Simulation summary

Within rev-vdW-DF2, Sn4P3 (R-3m) (+1.5% uniaxial strain along [11-20]) is found to have a calculated band gap of 0.00 eV. MoTiS$_4$ (P-6m2) (-4.5% (0001) biaxial strain, out-of-plane dimension fixed) was studied in GFN1-xTB (tight binding) (remark: doubtful: it relaxed to a cell whose proportions differ from the given one's by over 8%), where its calculated direct band gap equals 0.490 eV. Within PBE, a two-dimensional (2D) nanosheet of niobium(IV) selenide is found to have a work function of 5.53 eV. Within PBE+D3(BJ), Hf$_2$S$_2$SeTe (P3m1) (+2.4% (0001) biaxial strain, out-of-plane dimension fixed) is found to have an average nearest-neighbor distance ⟨d$_{NN}$⟩ of 2.653 angstrom, a shortest S nearest-neighbour distance of 2.541 angstrom and a longest center-to-vertex distance in the S coordination polyhedron of 2.590 angstrom. Within optB86b-vdW, PtWS$_4$ (P2/m) (pressurized to 1.5 GPa) is found to have an average DOS within approximately ±0.2 eV of the Fermi level of 0.461 states/eV per atom. Within SevenNet-l3i5 (machine-learned potential), CoRuPd$_2$Ge$_2$ (P-6m2) is found to have an E$_f$ of -0.21 eV/atom. NbSF2 (P4/mmm) was studied in PBEsol, where its average DOS within approximately ±0.2 eV of the Fermi level equals 0.458 states/eV per atom and its ⟨v$_F$⟩ equals 5.036 10⁵ m/s. Within LDA, VAlO3 (R3c) (no spin) is found to have a calculated band gap of 0.00 eV. Within PBE, NiLiCaP$_2$ (I-4m2) is found to have an average DOS within approximately ±0.2 eV of the Fermi level of 0.259 states/eV per atom. BaCaYPO6 (F-43m) was studied in PBE (remark: doubtful: the cell is unstable against strain in DFT), where its second-order elastic constant C$_{11}$ equals 278.4 GPa, its second-order elastic constant C$_{12}$ equals 94.10 GPa and its second-order elastic constant C$_{44}$ equals -246.4 GPa. Ni12CdAl3 (P4/mmm) was studied in PBE, where its net magnetization equals 0.20 μB per atom. Ruddlesden-Popper Sr2TiO4 (I4/mmm) (+2% biaxial strain in the (110) plane) was studied in PET-OMat-S (machine-learned potential), where its average volume per atom equals 14.3 Å³ per atom. Measurements on unstrained Sr2TiO4 (I4/mmm) find a volume of 13.58 Å³/atom (diffraction). Within MACE-MPA-0 (machine-learned potential), InAl3O6 (R32) (R3 order with 38% unlike pairs) is found to have an E$_f$ of -2.75 eV/atom. Within PBEsol, AlGa$_2$InSe$_6$ (R3) (remark: doubtful: it includes the strain energy of another functional's geometry) is found to have an E$_f$ of -0.50 eV/atom. Within LDA, Mg$_3$H$_4$Se$_5$ (P-3m1) (pressurized to 2 GPa) is found to have an average volume per atom of 16.5 Å³ per atom. monoclinic hafnium dioxide (-2.25% (001) biaxial strain, out-of-plane dimension fixed) was studied in PBEsol, where its strain energy E$_s$ equals 21.86 meV per atom and its mean in-plane normal stress in the tension-positive convention equals -13.88 GPa.